| Compound | Symmetry | System | Theory | Remark | Result | experiment |
|---|---|---|---|---|---|---|
| La3YLu2O9 | P3m1 | -3% biaxial strain in the (10-10) plane | r2SCAN meta-GGA | doubtful | hole mass (harmonic mean over directions) 4.276 m_e | - |
| Au1 In3 Zr2 | R-3m | - | SOGGA11 | - | formation energy -0.3 eV per atom | - |
| Ni7 W1 | P-6m2 | - | DFT (PBEsol) | - | volume 11 Å³ per atom | - |
| CoSn4 | P4/nbm | +0.5% biaxial strain in the (001) plane | HSE06 hybrid DFT | - | volume 22 Å³ per atom | - |
| Co3 Mn1 Se2 Te2 | Cmm2 | - | r2SCAN meta-GGA | - | density of states within about 0.2 eV of the Fermi level 0.507 states/eV per atom; spin polarisation near the Fermi level 32.73 %; largest spin moment on one atom 3.958 μB | - |
| Al3 As1 N2 | Cmc2_1 | +0.75% biaxial strain in the (001) plane | HSE06 hybrid DFT | - | calculated smallest direct gap 2.946 eV; hole mass (harmonic mean over directions) 0.902 m_e; energy relative to the unstrained cell 1.484 meV/atom; mean in-plane stress, positive in tension 2.416 GPa | - |
| Bi1 F6 Tl1 | Fm-3m | - | GLLB-SC | doubtful: the differences between the cells may be largely numerical noise or rounding | hole mass (harmonic mean over directions) 0.836 m_e | - |
| C1 N1 Ti2 | P3m1 | - | r2SCAN meta-GGA | - | density of states within about 0.4 eV of the Fermi level 0.333 states/eV per atom; energy relative to the P-3m1 order with 33% unlike pairs 3.926 meV/atom | - |
| Mg1 Pt4 Zn3 | I4/mmm | -1.2% biaxial strain in the (100) plane | DFT (PBEsol) | - | density of states within about 0.2 eV of the Fermi level 0.219 states/eV per atom; energy relative to the unstrained cell 3.351 meV/atom; mean in-plane stress, positive in tension -3.089 GPa | - |
| AgTlVF6 | F-43m | -3% biaxial strain in the (111) plane | r2SCAN meta-GGA | - | volume 17 Å³ per atom | - |
| 1T-tantalum diselenide | - | - | vdW-DF-C09 | - | formation energy -0.8 eV per atom | - |
| Ba1 Bi1 O6 P1 | P312 | - | PBEsol+D3(BJ) | doubtful | hole mass (harmonic mean over directions) 4.489 m_e | - |
| Ba2BiTaO6 | R-3 | - | DFT (PBEsol) | - | lowest optical phonon at the zone centre (negative if imaginary) 20.49 cm⁻¹; mean electronic relative permittivity 5.696; long-wavelength refractive index (mean over directions) 2.387; birefringence (extraordinary less ordinary index) -0.029 | - |
| Au6 Hf1 Mn1 | C2/m | +2.4% uniaxial strain along [010] | DFT (PBEsol) | - | net magnetic moment 0.5 μB per atom | - |
| Au1 Co6 In4 Sn1 | P3m1 | - | vdW-DF2 | - | density of states within about 0.4 eV of the Fermi level 1.048 states/eV per atom; spin polarisation near the Fermi level -52.21 %; largest spin moment on one atom 1.634 μB | - |
| urea (CH4N2O) | P-421m | at 1 GPa | DFT-LDA | - | calculated smallest direct gap 4.943 eV | CH4N2O (P-421m) at ambient pressure: optical gap = 6.18 eV (optical data) |
| Fe1 Ir4 La2 Pb3 | P-4m2 | - | HSE06 hybrid DFT | - | calculated band gap 0.0 eV | - |
| Cu1 Ni3 Pt4 | P4/mmm | - | r2SCAN meta-GGA | - | net magnetic moment 0.5 μB per atom | - |
| Zr4N3 | R-3m | - | r2SCAN meta-GGA | - | volume 14 Å³ per atom | - |
| C8H5ClN4 | P-1 | - | DSH+SOC | - | calculated smallest direct gap 5.410 eV | - |
| Cr1 N1 Sc3 | Pm-3m | - | DFT-LDA | not the ground state | calculated band gap 0.0 eV | - |
| Cd2 Hg1 Mg2 S4 Se1 | C2 | C2 order with 61% unlike pairs | DFT (PBEsol) | - | formation energy -0.8 eV per atom | - |
| magnesium tantalate | P4_2/mnm | - | TPSS | - | hole mass (harmonic mean over directions) 1.982 m_e | - |
| Ag4 Al1 Cu3 | I4/mmm | on the lattice of Pt4Cu3Al | LDA (VWN) | - | density of states within about 0.2 eV of the Fermi level 0.304 states/eV per atom | - |